DFT results

With PET-OMat-S (machine-learned potential), we obtain for iron(III) tantalate in No. 119 (-2.4% biaxial strain parallel to (001)) a volume of 12.7 Å³ per atom. With r2SCAN, we obtain for Ba3MgAg2 in No. 123 a volume of 36.5 Å³ per atom. With r2SCAN, we obtain for CuCNTe in R3m a volume of 23.3 Å³ per atom. Calculations on GaAl2B2Sb5 in Imm2 with r2SCAN yield a volume of 24.5 Å³ per atom. With PET-MAD-S 1.6 (machine-learned potential), we obtain for zinc blende indium antimonide a volume of 35.0 Å³ per atom. In experiments on it, the volume is 34.12 Å³/atom (diffraction). Calculations on LaNb2Ru3 in P4/mmm with HSE06 yield a volume of 17.8 Å³ per atom. With AM05, we obtain for KLuTe2 in R-3m a volume of 33.5 Å³ per atom. With PET-OMat-S (machine-learned potential), we obtain for Y4AuZn2Al in No. 166 a volume of 23.2 Å³ per atom. Calculations on AgCuIn2Bi2 in No. 22 with PBEsol yield a volume of 22.9 Å³ per atom. Calculations on La2YScO6 in No. 146 with WC yield a volume of 14.9 Å³ per atom. With vdW-DF3-opt1, we obtain for beryllium telluride in No. 216 (-1.2% biaxial strain parallel to (110)) a volume of 21.9 Å³ per atom. Calculations on ScZrNi4Ga2 in No. 187 with r2SCAN+rVV10 yield a volume of 14.2 Å³ per atom. With PBEsol, we obtain for ordered Mg0.5Hg0.5Si0.5Ge0.5As2 in No. 82 a volume of 24.2 Å³ per atom. Calculations on In2AlGaS4 in Cm (+0.5% biaxial strain in the (010) plane) with PET-OMat-S (machine-learned potential) yield a volume of 25.1 Å³ per atom. With PBEsol, we obtain for Cu4As in No. 87 (uniaxial strain ε = +1.2% along [110]) a volume of 12.3 Å³ per atom. With PBEsol, we obtain for Fr2Ga2Bi2O in C2/m a volume of 32.1 Å³ per atom.